Computed values

Task: estimate the DFT-r2SCAN result for As2O5 (space group C2/c) (ISPIN = 1).
Answer: average volume per atom 11.4 Å^3/atom
Experiment gives As2O5 (P212121) a volume of 12.07 Å³/atom (diffraction).